[DFT (PBEsol)] double perovskite BiNaCs2F6 (remark: without LO-TO splitting): top zone-centre optical mode = 452 cm-1
[DFT (PBEsol)] CuAu3 in Pm-3m (remark: without LO-TO splitting): top zone-centre optical mode = 168 cm-1
[PET-OMat-S (machine-learned potential)] BiInPd4 in P-6m2 (remark: without LO-TO splitting): top zone-centre optical mode = 172 cm-1
[DFT (PBEsol)] ZnCaC2O6 in R-3 (remark: without LO-TO splitting): top zone-centre optical mode = 1413 cm-1
[PBE+D3(BJ)] ordered WSe0.25S1.75 in R3m, (0001) biaxial strain, ε = -0.5% (remark: without LO-TO splitting): top zone-centre optical mode = 429 cm-1
[DFT (PBE)] RbTlH2 in P4/mmm (remark: without LO-TO splitting): top zone-centre optical mode = 683 cm-1
[GFN1-xTB (tight binding)] ordered Si0.5Ge0.5 in P6_3/mmc, uniaxially strained by +2.4% along [11-20] (remark: without LO-TO splitting): top zone-centre optical mode = 387 cm-1; vs experimental value: Si0.5Ge0.5 (diamond-type random alloy, Fd-3m): highest zone-centre phonon = 490 cm⁻¹ (film, 300 K, Raman scattering)
[SevenNet-l3i5 (machine-learned potential)] RuVO3 in R32 (remark: doubtful: it relaxed to a cell whose proportions differ from the given one's by over 8%; without LO-TO splitting): top zone-centre optical mode = 565 cm-1